Computed values

1. Al2B3As5 (R3m): DFT-PBEsol calculated minimum direct band gap 0.479 eV
2. Cu₂BaPBr (I4mm, no. 107), +1% (001) biaxial strain: DFT-PBE calculated energy gap 0.23 eV
3. t-HfO₂: DFT (LDA) (remark: without LO-TO splitting) maximum zone-center phonon frequency (no LO-TO splitting) 693 cm⁻¹ [experiment: HfO2 (P21/c): highest zone-centre phonon = 773 cm⁻¹ (Raman scattering)]
4. 24R-SiC (R3m, no. 160), +1.5% uniaxial strain parallel to [112̄0]: Vashishta (force field) ΔE vs. the undeformed cell 2.347 meV per atom, tension-positive uniaxial stress 4.815 GPa
5. zirconium titanium molybdenum sulfide Zr₂TiMoS₈ (P2/m, no. 10), +2% uniaxial strain parallel to [100]: DFT (LDA) near-Fermi-level density of states (DOS, window half-width ≈ 0.4 eV) 0.413 states/eV per atom
6. ordered Si₀.₅Ge₀.₃₇₅Sn₀.₁₂₅ (Cm, no. 8), +2.4% uniaxial strain parallel to [010]: DFT (r2SCAN) calculated energy gap 0.40 eV
7. lanthanum yttrium oxide LaYO₃ (P3m1, no. 156), +2% uniaxial strain parallel to [0001]: DFT-PBEsol average volume per atom 14.7 A^3/atom
8. palladium silicide Pd₂Si (P6₃/mmc, no. 194), under 1.5 GPa: DFT (r2SCAN) relative volume change -0.833 %
9. fluorite-type CoSi2 (Fm-3m): DFT-PBE average volume per atom 12.9 A^3/atom [experiment: volume = 12.87 Å³/atom (diffraction)]
10. bismuth ruthenium iron oxide BiRuFe₂O₆ (R3, no. 146), applied [0001]–[11̄00] shear of +5.4%: CHGNet 0.3.0 (machine-learned potential) ΔE vs. the undeformed cell 3.116 meV per atom, shear component of the stress tensor 1.494 GPa
11. iridium indium arsenide IrInAs (F4̄3m, no. 216): PBE+SOC near-Fermi-level density of states (DOS, window half-width ≈ 0.2 eV) 0.521 states/eV per atom, mean Fermi speed 5.278 10⁵ m/s
12. η2-CuAl, +3% uniaxial strain parallel to [001]: DFT (r2SCAN) near-Fermi-level density of states (DOS, window half-width ≈ 0.2 eV) 0.199 states/eV per atom, ΔE vs. the undeformed cell 6.174 meV per atom, tension-positive uniaxial stress 4.888 GPa